DFT results

Formula & Symmetry & Case & Theory & Result & observed \\
\hline
Ba2TiO4 & I4/mmm & on the lattice of Ba2HfO4 & GLLB-SC & calculated E_gap 3.59 eV & - \\
LiMg2Hg & Fm-3m & - & PBE & volume per atom 19.5 Å³ per atom & - \\
B1 SrS & - & pressure: 1.5 GPa & GW (G₀W₀@PBE) & calculated E_g (direct) 4.428 eV & SrS (NaCl type, Fm-3m) at ambient pressure: smallest direct gap = 4.83 eV (single crystal, 2 K, direct gap at X point) \\
IrCuAl3 & P3m1 & - & PBEsol & c-axis resistivity scaling figure of merit (ρ_0λ) 27.43 10⁻¹⁶ Ω m² & - \\
Pt4Pd2Si3 & Amm2 & - & PET-MAD-S 1.6 (machine-learned potential) & Hill shear modulus 34.26 GPa; E_Hill 95.77 GPa & - \\
CuI & - & ultrathin sheet, ΔL/L_0 = +3% along the in-plane direction orthogonal to a shortest lattice vector, other dimensions clamped & HSEsol & calculated E_gap 3.35 eV & - \\
LiCo2F7 & C2/c & - & PBE+U & a 17.03 angstrom; cell length b 4.870 angstrom; c 5.490 angstrom; β (conventional cell) 91.30 degrees & - \\
Ga3AlO6 & Cm & - & PBE & a 12.38 angstrom; cell length b 3.056 angstrom; c 5.825 angstrom; volumetric mass density 5.147 g/cm^3; average nearest-neighbor distance 1.853 angstrom; β (conventional cell) 103.5 degrees & - \\
AgBiF4 & R-3m & - & PET-MAD-S 1.6+D3(BJ) (machine-learned potential) & ΔH_f -2.10 eV per atom & - \\
Sr2ZrTiO6 & Pmm2 & lattice fixed to that of Ba2ZrTiO6 & PBE & calculated E_gap 2.45 eV & - \\
bct Sn & I4/mmm & (110) in-plane biaxial strain of +2.4% & PBEsol & calculated E_gap 0.00 eV & unstrained Sn (Fd-3m): band gap = 0 eV (at an unstated temperature) \\
PbSnSe2 & R-3m & - & PBE & ΔH_f -0.50 eV per atom & - \\